Simulation summary

At the DFT (PBEsol) level, ScAl₂GaN₄ [R3̄m, rhombohedral] shows a conduction-band effective mass of 0.46 m_e.

According to DFT (PBEsol), rhombohedral antimony [R3̄m, rhombohedral] (under an applied pressure of 2 GPa) has a c-axis Drude plasma frequency of 2.127 eV.

Measurements on LiH (Fm-3m) find a shear modulus of 36.5 GPa (polycrystal, 298 K, 7Li isotope, Voigt average of single-crystal constants, ultrasound), a Young's modulus of 77.6 GPa (powder, ultrasonic pulse-echo), a C11 of 63.6 GPa (single crystal, ultrasonic sound velocity), a C12 of 14.9 GPa (298 K, adiabatic, 7Li isotope) and a C44 of 47.2 GPa (0 K, adiabatic, 7Li isotope). At the PET-OMAD-S (machine-learned potential) level, LiH (lithium hydride) [Fm3̄m, cubic] shows a G_Hill of 37.61 GPa, a polycrystalline Young's modulus (Hill) of 84.54 GPa, a c11 of 87.12 GPa, a c12 of 12.61 GPa, a c44 of 37.86 GPa and an ω_max(Γ) of the simulation cell of 986.3 cm^-1.

At the PET-OMAD-S (machine-learned potential) level, BaPd [Cmcm] shows a volume per atom of 29.1 Å3/atom.

Experimentally, Cu0.75Ni0.25 (alloy, Fm-3m) has a resistivity of 30.6 μΩ cm (polycrystal, 293 K, annealed, nominal composition). At the DFT (PBEsol) level, NiCu₃ [P4/mmm, tetragonal] shows a basal-plane ρe-ph at 300 K of 3.071 μΩ-cm, a phonon-limited electrical resistivity ρc at 300 K of 2.954 μΩ-cm, an electron-phonon interaction constant lambda of 0.137 and an average distance an electron travels between collisions at 300 K of 26.16 nm.

At the optB88-vdW level, LuHgSn [F-43m] shows a density of states N(E) averaged over approximately EF ± 0.2 eV of 0.625 states/eV per atom and a ⟨vF⟩ of 5.858 10⁵ m/s.

According to PET-OMAD-S (machine-learned potential), Cd2HgSeTe2 [I-4m2] (remark: without LO-TO splitting) has a highest-frequency Γ mode without LO–TO splitting of 164 cm^-1.

As measured, unstrained GaAs (F-43m) has a volume of 22.59 Å³/atom (diffraction). At the DFT (PBE) level, zinc-blende GaAs [F-43m] (-2% biaxial strain in the (001) plane) shows a volume per atom of 23.3 Å3/atom.

According to PET-OMAD-S (machine-learned potential), Mg₃Bi₂ (magnesium bismuthide) [C2/m, monoclinic] has a volume per atom of 27.6 Å3/atom.

In the lab, AlAs (F-43m) shows an electron mass of 0.35 m_e (zincblende, X minimum). According to DFT (PBEsol), AlAs (aluminum arsenide) has a conduction-band effective mass of 0.31 m_e.

At the PET-OMAD-S (machine-learned potential) level, HfZr2CN2 [P3m1] shows a c44 of 176.3 GPa, a Poisson's ratio from the Hill-averaged bulk and shear moduli of 0.238, an aggregate compressional wave velocity VP of 6.811 km s⁻¹, a transverse elastic wave velocity in the polycrystal of 3.992 km s⁻¹ and a Debye temperature ΘD from the average sound velocity of 576.3 K.

According to r2SCAN meta-GGA, PtCu3 [Pm-3m] (+1.5% biaxial strain in the (111) plane, other dimensions held) has a frequency of the lowest Γ-point optical mode (negative values denote imaginary frequencies) of 128.1 cm^-1.